With r2SCAN, we obtain for tetragonal YScInN₃ (I4mm, tetragonal) (under biaxial strain of +4.5% in the (110) plane) a computed Eg (direct) of 0.758 eV. With HSE06, we obtain for monoclinic ordered Ge₀.₃₇₅Si₀.₆₂₅ (Cm, monoclinic) a computed Eg (direct) of 1.358 eV. Calculations on Mg3ZnO4 (P4/mmm) with PBE0 yield a computed Eg (direct) of 6.412 eV. With HSE06@PBE, we obtain for tetragonal HgP₂ (P4₃2₁2, tetragonal) a computed Eg (direct) of 1.990 eV. With r2SCAN0, we obtain for orthorhombic Ta₂O₅ (Pbam, orthorhombic) a computed Eg (direct) of 5.448 eV. In the lab, Ta2O5 (Amm2) shows a band gap of 4.0 eV (powder, diffuse reflectance). Calculations on wurtzite MgTe (P6₃mc, hexagonal) (from an initial WZ structure) with GW (G0W0@PBE) yield a computed Eg (direct) of 3.526 eV. As measured, it has a band gap of 3.49 eV (β, wurtzite, direct). Calculations on SiO2 (P6222) (+2% biaxial strain in the (0001) plane) with PBEsol yield a computed Eg (direct) of 5.788 eV. Experimentally, unstrained SiO2 (P42/mnm) has an optical gap of 8.75 eV (single crystal, 290 K, optical absorption threshold). Calculations on cubic perovskite AgNbO₃ with AM05 yield a computed Eg (direct) of 1.587 eV. Experimentally, AgNbO3 (Pbcm) has a band gap of 2.8 eV (polycrystal, UV-vis absorption). With PBEsol, we obtain for beta-Si₃N₄ (input structure in space group P63/m) a computed Eg (direct) of 4.308 eV. In the lab, Si3N4 (c (cubic), Fd-3m) shows a band gap of 4.8 eV. Calculations on orthorhombic ordered InP₀.₈As₀.₂ (Imm2, orthorhombic) with HSE06@PBE yield a computed Eg (direct) of 0.824 eV. With HSE06@PBE, we obtain for trigonal HfSiC₂ (P3m1, trigonal) a computed Eg (direct) of 1.566 eV. Calculations on HgZn3S3Te (Cm) (+0.75% uniaxial strain along [001]) with HSE06+D3(BJ)-ATM yield a computed Eg (direct) of 0.912 eV. With WC, we obtain for tetragonal CsYHf₂O₆ (P4/mmm, tetragonal) a computed Eg (direct) of 3.238 eV. With GW (G0W0@PBE), we obtain for tetragonal AlGa₂P₃ (I4̄m2, tetragonal) (under biaxial strain of +1% in the (001) plane) a computed Eg (direct) of 2.295 eV. Calculations on rhombohedral TiSiC₂ (R3m, rhombohedral) with rSCAN yield a computed Eg (direct) of 1.623 eV. Calculations on YInAlN3 (P3m1) with HSEsol yield a computed Eg (direct) of 2.931 eV. Calculations on baddeleyite-type TiO2 (P21/c) (-1.5% biaxial strain in the (010) plane, other dimensions held) with HSE03 yield a computed Eg (direct) of 3.441 eV. In experiments on unstrained TiO2 (anatase, I41/amd), the smallest direct gap is 3.5 eV. With HSE06, we obtain for monoclinic SnZnO₂ (Cm, monoclinic) (P = 12 GPa) a computed Eg (direct) of 2.033 eV. Calculations on trigonal ordered HfS₀.₂₅Se₁.₇₅ (P3m1, trigonal) with HSE06@PBE yield a computed Eg (direct) of 2.188 eV. Calculations on monoclinic ScInSi₂O₇ (C2, monoclinic) (+1.5% [010]/[001] shear strain) with PBE yield a computed Eg (direct) of 3.474 eV. Calculations on MgHf2O5 (Cmcm) with PBE0@PBE yield a computed Eg (direct) of 7.301 eV. Calculations on rhombohedral CsScCl₄ (R3̄m, rhombohedral) with optB88-vdW yield a computed Eg (direct) of 2.952 eV. Calculations on trigonal AlBN₂ (P3̄m1, trigonal) with revPBE+D3(BJ) (remark: doubtful: it relaxed to a cell whose proportions differ from the given one's by over 8%) yield a computed Eg (direct) of 1.748 eV. With optB88-vdW, we obtain for layered LiNbO₂ (under biaxial strain of +2% in the (112̄0) plane, other dimensions fixed) a computed Eg (direct) of 1.551 eV. With HSE06@PBE, we obtain for a free-standing 2D crystal of PbPSe₃ (keeping the PbPTe₃ lattice) a computed Eg (direct) of 1.702 eV. With r2SCAN+D3(BJ)-ATM, we obtain for monoclinic Mg₅ZnO₆ (Cm, monoclinic) a computed Eg (direct) of 3.588 eV. Calculations on rhombohedral B₆N₅As (R32, rhombohedral) (P = 1.5 GPa) with HSE06@PBE yield a computed Eg (direct) of 2.487 eV. Calculations on Ga3AlP3Sb (Pmm2) with HSE06 yield a computed Eg (direct) of 1.465 eV. Calculations on monoclinic ordered Cd₀.₇₅Zn₀.₂₅Te (Pm, monoclinic) with LDA yield a computed Eg (direct) of 0.471 eV. Calculations on NaAgH2O2 (Pma2) with HSE06@PBE yield a computed Eg (direct) of 2.755 eV. With PBE0@PBE, we obtain for MgCdS2 (R-3m) a computed Eg (direct) of 3.207 eV. Calculations on a free-standing 2D crystal of PtTe₂ with PBEsol yield a computed Eg (direct) of 1.051 eV.